NaCaAlAs<sub>2</sub> (No. 47)
functional: PET-OMat-S (machine-learned potential)
remark: doubtful: it relaxed to a cell whose proportions differ from the given one's by over 8%; without LO-TO splitting
maximum zone-center phonon frequency (no LO-TO splitting): 282 1/cm

Li<sub>2</sub>ZrMoO<sub>4</sub> (No. 187)
functional: PBEsol
density of states within about 0.2 eV of the Fermi energy: 0.644 states/eV per atom

WSeTe (No. 186)
functional: PBEsol
calculated bandgap: 0.67 eV

NiIn<sub>2</sub>O<sub>4</sub> (No. 139)
functional: PBEsol
remark: doubtful
cell volume per atom: 11.2 Å3/atom

CoPtAl<sub>2</sub> (No. 156)
functional: MACE-MPA-0 (machine-learned potential)
elastic stiffness constant C<sub>44</sub>: 44.05 GPa

wurtzite GaAs (P63mc), +1.2% biaxial strain in the (0001) plane
functional: PBE
minimum optical phonon frequency ω<sub>min</sub> at the Γ point (imaginary modes negative): 55.69 1/cm

CsBiRe<sub>2</sub>O<sub>8</sub> (No. 164), +3% biaxial strain in the (0001) plane
functional: PBEsol
cell volume per atom: 22.3 Å3/atom

TaNbCo<sub>4</sub> (No. 187), +2.4% biaxial strain in the (0001) plane
functional: PBE
magnetic moment per atom: 0.35 Bohr magnetons per atom

T′-phase Pr<sub>2</sub>CuO<sub>4</sub>
functional: PBE
density of states within about 0.2 eV of the Fermi energy: 1.739 states/eV per atom
spin polarization near E<sub>F</sub>: 95.49 %
maximum atom-resolved spin moment: 1.710 μB
observed: ordered moment = 0.4 μB (for Cu, neutron scattering)

Pb<sub>2</sub>BiVO<sub>6</sub> (No. 123)
functional: r2SCAN
remark: not the ground state
density of states at the Fermi level: 0.056 states/eV per atom
spin polarization near E<sub>F</sub>: 19.58 %
maximum atom-resolved spin moment: 0.776 μB

ZnSnO<sub>2</sub> (No. 25)
functional: LDA
effective mass of electrons: 0.62 m₀

Ni4AuCuSn2 (R-3m)
functional: r2SCAN
density of states within about 0.2 eV of the Fermi energy: 0.510 states/eV per atom

Cs2TiCl6 (Fm-3m), at 3 GPa
functional: PBE
cell volume per atom: 27.5 Å3/atom
observed: Cs2TiCl6 (Fm-3m) at ambient pressure: volume = 29.64 Å³/atom (diffraction)

Zn<sub>2</sub>SSe (No. 156), +1% biaxial strain in the (0001) plane
functional: Stillinger-Weber (force field)
strain energy: 1.746 meV atom⁻¹
half-trace of the in-plane stress tensor (compression negative): 1.306 GPa

BiIn<sub>3</sub>O<sub>6</sub> (No. 146)
functional: RPBE
reciprocal of the direction-averaged inverse hole effective mass: 2.401 m₀

ZrSb<sub>2</sub> (No. 70), -1.5% biaxial strain in the (100) plane
functional: MACE-MPA-0 (machine-learned potential)
strain energy: 6.108 meV atom⁻¹
half-trace of the in-plane stress tensor (compression negative): -2.920 GPa

tetragonal SiS<sub>2</sub> (No. 122), -4.5% uniaxial strain along [100]
functional: PBE
remark: without LO-TO splitting
maximum zone-center phonon frequency (no LO-TO splitting): 532 1/cm
observed: unstrained SiS2 (bulk chain structure of edge-sharing tetrahedra, Ibam): highest zone-centre phonon = 630 cm⁻¹ (Raman)

Hf<sub>2</sub>CAl (No. 44)
functional: LAK
density of states within about 0.2 eV of the Fermi energy: 0.546 states/eV per atom
average electron speed at the Fermi level: 3.079 10⁵ m/s

SnSiO4 (Cmmm), +1.5% shear strain between [010] and [100]
functional: PBE
reciprocal of the direction-averaged inverse hole effective mass: 1.491 m₀

ScP (No. 225), on the lattice of ScAs
functional: r2SCAN
mean nearest-neighbor separation: 2.740 Å
⟨d<sub>NN</sub>⟩ (P site, 6-fold coordination): 2.740 Å

CdBr2, sheet
functional: rSCAN
ionization potential (IP): 7.67 eV

MnPS<sub>3</sub> (No. 12), +0.75% uniaxial strain along [010]
functional: rev-vdW-DF2
maximum atom-resolved spin moment: 4.159 μB
strain energy: 0.248 meV atom⁻¹
uniaxial stress (+ tensile, − compressive): 0.611 GPa
observed: unstrained MnPS3 (monoclinic layered, antiferromagnetic, C2/m): ordered moment = 4.43 μB (for Mn, neutron powder diffraction)

CdIn2S4 (Fd-3m)
functional: PBEsol
cell volume per atom: 22.7 Å3/atom
observed: volume = 22.48 Å³/atom (diffraction)

Mg<sub>2</sub>SiGeN<sub>4</sub> (No. 7)
functional: PBE+D3
cell volume per atom: 11.5 Å3/atom